## Ba10InAl10Bi in Pmm2
r2SCAN results
formation energy per atom: -0.44 eV atom⁻¹

## NbTa3 in Cmmm
WC results
remark: without LO-TO splitting
highest Γ-point phonon frequency: 165 cm⁻¹

## Rb4HCl3 in P4/mmm, -1% biaxial strain in the (100) plane
PBEsol+D3 results
ΔE vs. the undeformed cell: 0.569 meV per atom
average in-plane stress (tensile positive): -0.280 GPa

## beta-HGaO2
r2SCAN results
average volume per atom: 7.9 Å³ per atom
measured: HGaO2 (Pnma): volume = 8.22 Å³/atom (293 K, diffraction)

## Fe2CoNi5 in Pmmm, -1.6% biaxial strain in the (100) plane
MEAM (force field) results
ΔE vs. the undeformed cell: 5.216 meV per atom
average in-plane stress (tensile positive): -4.732 GPa

## Mo2Nb3C2N3 in Amm2
SevenNet-0 (machine-learned potential) results
remark: without LO-TO splitting
highest Γ-point phonon frequency: 618 cm⁻¹

## α-trizinc divanadate, +2.4% biaxial strain in the (100) plane
PBE results
ΔE vs. the undeformed cell: 7.681 meV per atom
average in-plane stress (tensile positive): 4.583 GPa

## Cu3TeS3Cl in R3m, -2.4% biaxial strain in the (10-10) plane, other dimensions held
PBE+D3(BJ) results
hole effective mass (harmonic mean over directions): 0.852 m_0